First-principles data

Ca2NH (P-3m1, trigonal)
functional: PET-OMAD-S (machine-learned potential)
formation energy from the elements: -0.8 eV per atom

TaP (I41md, tetragonal)
functional: PBEsol
highest Γ-point phonon frequency of the simulation cell: 417.3 cm^-1

Be2Mn(10-10) surface (P63/mmc, hexagonal), t_film = 3.6 Å
functional: PBEsol
remark: doubtful
surface formation energy: 3.5 J m⁻²

MgCdCr4Se8 (F-43m, cubic)
functional: PBE
remark: doubtful: it includes the strain energy of another functional's geometry
mixing enthalpy with respect to Fd-3m CdCr2Se4 and Fd-3m MgCr2Se4: 0.181 meV atom⁻¹

CSi4 (C2/m), (010) surface, 3.5 Å film
functional: r2SCAN
surface formation energy: 0.9 J m⁻²

δ′-Ti2N, neutral N-site vacancy (V_N), 30 atoms per supercell
functional: PBEsol
near-Fermi-level density of states (DOS, window half-width ≈ 0.4 eV): 0.585 states/eV per atom

CaAlSi, (11-20)-oriented film, film thickness ~10 Å, plane indexed on the ordered lattice
functional: MS2
vacuum work function: 4.3 eV

SrMg2As2 (P-3m1, trigonal), In atom occupying a Mg lattice site (In_Mg), -3% biaxial strain in the (0001) plane (indexed on the ordered cell), 8.33% In doping
functional: PBE
remark: doubtful
cell spin magnetic moment: 0.138 μ_B
largest local spin magnetic moment μ_spin: 0.004 μ_B

WMo3C4 (Imm2, orthorhombic)
functional: PBEsol
near-Fermi-level density of states (DOS, window half-width ≈ 0.2 eV): 0.194 states/eV per atom

BPS4 (I-4, tetragonal)
functional: r2SCAN
formation energy from the elements: -0.4 eV per atom

ZrO2 (C2/m, monoclinic)
functional: r2SCAN
calculated E_gap: 4.9 eV
experimental value: ZrO2 (phase not stated): band gap 5.8 eV (gate oxide)

Mg2Zn3O5 (I-4m2, tetragonal)
functional: PBEsol
unit-cell parameter a: 3.237 Å
unit-cell edge length c: 22.65 Å

In3Al2P3As2(0 1 0) surface (Cm, monoclinic), t_film = 4.1 Å
functional: PBEsol
calculated minimum vertical band gap: 1.883 eV

HfSiO4(1 1 0) surface (I41/amd, tetragonal), t_film = 9.2 Å
functional: PBEsol
ionization potential: 7.8 eV

CoPdNi (P3m1), (11-20) surface, 6.5 Å film
functional: PBEsol
near-Fermi-level density of states (DOS, window half-width ≈ 0.2 eV): 1.181 states/eV per atom
spin polarisation near the Fermi level: -66.74 %
largest local spin magnetic moment μ_spin: 1.991 μ_B

AlVC2 (P3m1), neutral C vacancy (next to 1 Al and 3 V), 32-atom cell, from the pure elements
functional: PBE
ΔEf: 0.1 eV

Ga3Te2Se (C2/m, monoclinic), freestanding sheet, 2 monolayers
functional: LDA
ionization potential: 5.2 eV

NbWGeSi3 (Amm2, orthorhombic), neutral Ge-on-W antisite defect (Ge_W), 36-atom host supercell, chemical potentials taken from the elemental phases
functional: PBEsol
ΔEf: 3.8 eV

C, N on a lattice site (N_C) in a sheet, 1 out of 32
functional: PBE+D3(BJ)
remark: doubtful: the moment doesn't fit the electron count, so bands are partly filled on this k-mesh
cell spin magnetic moment: 0.536 μ_B
largest local spin magnetic moment μ_spin: 0.036 μ_B

NaLiTa2O6 (R3, rhombohedral)
functional: LDA
remark: doubtful: it includes the strain energy of another functional's geometry
formation energy from the elements: -3.0 eV per atom

orthorhombic PdSe2 (Pbca)
functional: rVV10
unit-cell parameter a: 6.335 Å
unit-cell edge length b: 6.337 Å
unit-cell edge length c: 6.336 Å
experimental value: a = 5.741, b = 5.866, c = 7.691 Å (powder, on the paper's own axes)

Re4S3Se2Te3 (Cm, monoclinic)
functional: PBE
near-Fermi-level density of states (DOS, window half-width ≈ 0.4 eV): 0.310 states/eV per atom

Ba2N (R-3m, rhombohedral)
functional: r2SCAN
remark: doubtful
formation energy from the elements: -0.6 eV per atom

CsRbSnI6 (F-43m, cubic), Al atom occupying a Sn lattice site (Al_Sn), 1 out of 4
functional: PBEsol
substitutional energy: -0.3 eV

GeSi3(0 1 0) surface (P21/m, monoclinic), 5.8 Å layer with hydrogen surface passivation
functional: RPBE
CBM depth below vacuum: 3.0 eV

YGa2, (11-20)-oriented film, ca. 8 Å thick, outermost gallium exchanged for silicon
functional: optB88-vdW
vacuum work function: 4.3 eV

Sn2Si3Ge5 (Cm, monoclinic), Ga atom occupying a Sn lattice site (Ga_Sn) (site 1 of 2), 1 out of 6
functional: PBE
calculated occupied-unoccupied gap: 0.000 eV

InBNP (P3m1), (11-20) surface, 10.1 Å film
functional: PW91
calculated minimum vertical band gap: 0.355 eV

SnSiO4 (Pc, monoclinic), neutral Sn-site vacancy (V_Sn), 24 atoms per supercell
functional: PBE+D3
cell spin magnetic moment: 2 μ_B
largest local spin magnetic moment μ_spin: 0.561 μ_B

Ni3Zn2Al (P4/mmm, tetragonal)
functional: PBE
unit-cell parameter a: 2.771 Å
unit-cell edge length c: 9.447 Å
density: 7.644 g/cm^3
average nearest-neighbor distance ⟨dNN⟩: 2.498 Å
closest atom–atom distance: 2.476 Å

Zn2La (Fd-3m, cubic), neutral H at an interstitial site (H_i), 24 atoms per supercell
functional: PBEsol
near-Fermi-level density of states (DOS, window half-width ≈ 0.4 eV): 0.600 states/eV per atom

Li2O (Fm-3m, cubic), Pb atom occupying a Li lattice site (Pb_Li), 1 out of 16
functional: PBE+D3
calculated largest Eg near the Fermi energy: 2.083 eV
calculated occupied-unoccupied gap: 0.000 eV
experimental value: undoped Li2O (Fm-3m): band gap 8.0 eV (single crystal)